Computed values

Ti$_{10}$Ge$_5$Si in Amm2, +3% equibiaxial strain in (100), other strain components zero / PBE / electronic density of states near the Fermi level (within about 0.4 eV): 0.737 states/eV per atom
Sr2Ag2SiGe in Pmm2 / PET-OMat-S (machine-learned potential) (remark: doubtful: it relaxed to a cell whose proportions differ from the given one's by over 8%) / ΔE$_f$: -0.38 eV atom⁻¹
TiBr4 in C2/c / r2SCAN+D3(BJ) / cell volume per atom: 29.2 A^3/atom; vs lab value: TiBr4 (Pa-3): volume 35.67 Å³/atom (diffraction)
cubic PbTiO$_3$ in Pm$\bar{3}$m, initial space group: Pm-3m / TPSS / ΔE$_f$: -2.37 eV atom⁻¹; vs lab value: PbTiO3 (macedonite, P4mm): formation enthalpy -1198.7 kJ/mol (298.15 K)
Pb$_2$Cd$_3$ZnSe$_6$ in P4/mmm / r2SCAN / electronic density of states near the Fermi level (within about 0.4 eV): 0.125 states/eV per atom
AlBN$_2$ in P3m1, -3.6% equibiaxial strain in (0001), other strain components zero / PBE / strain energy per atom: 42.41 meV atom⁻¹ / mean in-plane stress (negative in compression): -24.28 GPa
rhombohedral BiFeO3 in R3c, -0.8% uniaxial strain along [0001] / PBE (remark: not the ground state) / electronic density of states near the Fermi level (within about 0.2 eV): 0.605 states/eV per atom / spin polarization near the Fermi level: -56.26 % / largest local spin magnetic moment μ$_{spin}$: 3.019 μB; vs lab value: unstrained BiFeO3 (R3c): ordered moment 3.75 μB (for Fe)
MnCdC$_2$O$_6$ in R$\bar{3}$, fixed MnFeC$_2$O$_6$ cell / HSE03 / largest local spin magnetic moment μ$_{spin}$: 4.153 μB
BaSrZr$_2$O$_6$ in P4/mmm / PBE0 / calculated minimum vertical band gap: 5.865 eV
PbSe in Cmcm, at a pressure of 4 GPa / HSE06@PBE / calculated energy gap: 0.97 eV; vs lab value: PbSe (phase not stated) at ambient pressure: band gap 0.26 eV (direct, at L point)
HgTe in P3$_2$21, under biaxial strain of -2% in the (0001) plane / PET-OMat-S+D3(BJ) (machine-learned potential) / cell volume per atom: 29.8 A^3/atom; vs lab value: unstrained HgTe (F-43m): volume 33.70 Å³/atom (diffraction)
Al$_2$InGaS$_6$ in R3 / MACE-MPA-0 (machine-learned potential) / lowest zone-center optical phonon frequency (negative if imaginary): 87.65 cm-1
NaLi2CuHfSe4 in P-42m / PBE / ρ$_{calc}$: 4.106 g cm⁻³ / average nearest-neighbour interatomic distance: 2.593 Å / length of lattice vector a: 6.409 Å / lattice constant c: 5.857 Å / mean bond length between the Hf site and its 4 nearest neighbours: 2.505 Å
Cu$_2$AlGaO$_4$ in P$\bar{3}$m1 / PBEsol / cell volume per atom: 10.4 A^3/atom
CdMg$_4$SeTe$_4$ in R$\bar{3}$m / LDA / cell volume per atom: 24.9 A^3/atom
RbFe$_2$Bi$_2$ in I4/mmm, (001)-layered antiferromagnetic order / PBEsol (remark: doubtful) / energy relative to the ferromagnetically initialized state: 11.42 meV per Fe atom